CdZnC4N4S4 (I-4): theory against experiment

Lattice constant c. Calculations give 4.681 Å with GGA-PBEsol. Measurements give 4.376 Å (X-ray diffraction).

Lattice constant a. Calculations give 11.03 Å with GGA-PBEsol. Experiment gives 11.135 Å (X-ray diffraction).